Within r2SCAN+U, IrCuBa2O6 (I4/m, No. 87) is found to have an E_form of -1.88 eV atom⁻¹.
V2O5·3H2O (C2, No. 5) was studied in r2SCAN+rVV10, where its E_form equals -1.65 eV atom⁻¹.
Within r2SCAN+rVV10, Hg15Se2 (P-3m1, No. 164) is found to have an E_form of 0.00 eV atom⁻¹.
BaSrLaAlS5 (Ima2) was studied in HSE06, where its E_form equals -2.11 eV atom⁻¹.
Within HSE06+D3, BiYO4 (P21/c, No. 14) is found to have an E_form of -2.12 eV atom⁻¹.
TaNi2Cu (C2/m) was studied in r²SCAN, where its E_form equals -0.22 eV atom⁻¹.
SrLa2Ga2O7 (Ama2) was studied in r²SCAN, where its E_form equals -2.97 eV atom⁻¹.
Within r2SCAN+rVV10, ReCuAgCl6 (R-3, No. 148) is found to have an E_form of -0.80 eV atom⁻¹.
Within r²SCAN, niobium diboride (P-3m1, No. 164) is found to have an E_form of -0.51 eV atom⁻¹. Experimentally, NbB2 (P6/mmm) has a formation enthalpy of -60 kcal/mol, or -0.867 eV/atom (298 K).
Within r2SCAN+rVV10, tetraarsenic triselenide (Pnma, No. 62) is found to have an E_form of -0.08 eV atom⁻¹.
Within r2SCAN+U, cesium chromate (P-3m1, No. 164) is found to have an E_form of -2.07 eV atom⁻¹. In experiments on Cs2CrO4 (Pnma), the formation enthalpy is -1430 kJ/mol (298 K, thermochemical tables).
Within r²SCAN, Ir2Ru4Pt3Cu3O24 (Immm, No. 71) is found to have an E_form of -0.86 eV atom⁻¹.
Within r²SCAN, Li2Ba3H4OCl2 (I4/mmm) is found to have an E_form of -1.53 eV atom⁻¹.
Ni5TaPoSe (Cmmm, No. 65) was studied in r2SCAN+rVV10, where its E_form equals -0.26 eV atom⁻¹.
Within r2SCAN+D4, Te3SO12 (P21, No. 4) is found to have an E_form of -1.02 eV atom⁻¹.
Within r2SCAN+U, TiFeLiO4 (Pnma, No. 62) is found to have an E_form of -2.44 eV atom⁻¹.
Within HSE06, V8Sc7YO32 (I-42m, No. 121) is found to have an E_form of -3.02 eV atom⁻¹.
Within r²SCAN, Cu2TiAs2 (P-3m1, No. 164) is found to have an E_form of -0.42 eV atom⁻¹.
Within r²SCAN, AlNb3Si2Sb3 (Pmmn, No. 59) is found to have an E_form of -0.43 eV atom⁻¹.
Within r²SCAN, AlInN2 (Pmc21, No. 26) is found to have an E_form of -0.83 eV atom⁻¹.
Ga2Ge2AsTe (R-3m, No. 166) was studied in r2SCAN+rVV10, where its E_form equals -0.27 eV atom⁻¹.
Ga2SiO5 (Pnma, No. 62) was studied in HSE06, where its E_form equals -2.30 eV atom⁻¹.
Within HSE06, Pb4CuV3O12 (P-3) is found to have an E_form of -1.82 eV atom⁻¹.
Y8(CN2)3N6 (P-31m) was studied in HSE06, where its E_form equals -1.27 eV atom⁻¹.
Cr3Ga4Zn2Te12 (C2/m, No. 12) was studied in r2SCAN+rVV10, where its E_form equals -0.45 eV atom⁻¹.
PaHoO4 (P4/mmm, No. 123) was studied in r²SCAN, where its E_form equals -4.05 eV atom⁻¹.
ZrYAs2 (R-3m, No. 166) was studied in PBEsol, where its E_form equals -1.39 eV atom⁻¹.
IrGe2 (Fm-3m, No. 225) was studied in r²SCAN, where its E_form equals -0.21 eV atom⁻¹.
NaFe10Co12Bi2 (Pmma) was studied in r²SCAN, where its E_form equals -0.16 eV atom⁻¹.
AlSi12C12NH (P-3m1) was studied in r2SCAN+rVV10, where its E_form equals -0.39 eV atom⁻¹.
GaInTe2 (P63mc, No. 186) was studied in r2SCAN+rVV10, where its E_form equals -0.40 eV atom⁻¹.
Within PBEsol, Sc4CsSe6 (P2/m, No. 10) is found to have an E_form of -1.70 eV atom⁻¹.